DFT results

At the PBEsol+DMFT level, Br6HfV (space group P-31m) shows a calculated band gap of 1.76 eV.
According to rev-vdW-DF2, Sc2ZrAlC (space group P4/mmm) has a calculated band gap of 0.00 eV.
According to v2-sregTM, CuAu-I-type MnPd (+3% [001] uniaxial strain) has a calculated band gap of 0.00 eV.
At the vdW-DF3-opt1 level, CaMgBiCl (space group R-3m) shows a calculated band gap of 1.39 eV.
According to HISS, AsBaPS8Ti (space group P3) has a calculated band gap of 1.81 eV.
According to WC, AsGaInN (space group Pmn2_1) has a calculated band gap of 0.00 eV.
At the GW (G₀W₀@r2SCAN) level, Bi2O7Sn2 (space group C2/m) (at a pressure of 12 GPa) shows a calculated band gap of 2.79 eV. Experimentally, Bi2O7Sn2 (phase not stated) at ambient pressure has an optical gap of 2.75 eV (Tauc plot, hydrothermal powder, UV-vis diffuse reflectance).
At the DFT (PBEsol) level, BiMg2Na2P (space group P4mm) shows a calculated band gap of 0.34 eV.
According to DFT (r2SCAN), vacancy-ordered double perovskite Cs2HfBr6 (space group Fm-3m) (started as Fm-3m) has a calculated band gap of 3.68 eV.
At the evGW0@r2SCAN level, Na6OTe2 (space group P-3m1) shows a calculated band gap of 3.02 eV.
At the DFT-LDA level, SrHfSi2O7 (space group Cmcm) shows a calculated band gap of 4.58 eV.
According to GW (G₀W₀@PBE), half-Heusler LiNZn has a calculated band gap of 1.39 eV. Experiment gives it a band gap of 1.91 eV (at an unstated temperature).